r2SCAN meta-GGA gives Pt₃Al (I4/mmm, #139) an E_f of -0.6 eV/atom. Measurements on Pt3Al (P4/mbm) find a formation enthalpy of -280 kJ/mol (quoted from the de Boer 1988 and Pretorius 1991 compilations).
r2SCAN meta-GGA gives SrHOBr (P63mc) an elastic stiffness constant C13 of 19.87 GPa, an elastic stiffness constant C33 of 63.58 GPa, an elastic stiffness constant C44 of 11.83 GPa, a VRH Poisson's ratio of 0.311, a longitudinal sound velocity vl (polycrystalline) of 3.927 km s⁻¹ and a transverse elastic wave velocity in the polycrystal of 2.055 km s⁻¹.
r2SCAN+D3(BJ) gives GaSeCl (Pmmn, #59) an energy at which optical absorption first reaches 10 per micrometre of 2.646 eV, a R at 589 nm of 24.59 %, a refractive index at 589 nm of 2.964, an imaginary part of the refractive index at 589 nm of 0.093, a refractive index at 193 nm of 2.293 and an imaginary part of the refractive index at 193 nm of 1.467.
PET-MAD-S 1.6+D3(BJ) (machine-learned potential) predicts that ordered Cd₀.₄Hg₀.₆Te (R3m, #160) has an E_f of -0.3 eV/atom.
r2SCAN meta-GGA predicts that Ba₃SrTi₄O₁₀ (I4/mmm, #139) has a bulk elastic modulus of 104 GPa.
rev-vdW-DF2 predicts that AgH4WNTe4 (I-4) has a direction-averaged hole mass mh (harmonic mean) of 0.616 mₑ and an optical transition energy (median) of 1.960 eV.
HSE06 hybrid DFT gives RbBrI₆ (R3̄m, #166) a calculated band gap Eg of 1.8 eV.
r2SCAN meta-GGA gives Y₂ZrIr₃ (P4/mmm, #123) (-2% biaxial strain in the (001) plane) (remark: doubtful) a DOS near EF (about ±0.2 eV) of 0.348 states/eV per atom and a total energy per atom referenced to zero strain of 13.17 meV/atom.